lanthanum indium gold oxide (LaIn2AuO6) (P-1, no. 2) by GGA-PBEsol (remark: without LO-TO splitting) => maximum zone-center phonon frequency (no LO-TO splitting) 604 cm^-1
A15 Nb3In, under 6 GPa by optB88-vdW => mean atomic volume 18.2 Å³ per atom [experimental value: Nb3In (Pm-3n) at ambient pressure: volume = 18.64 Å³/atom (diffraction)]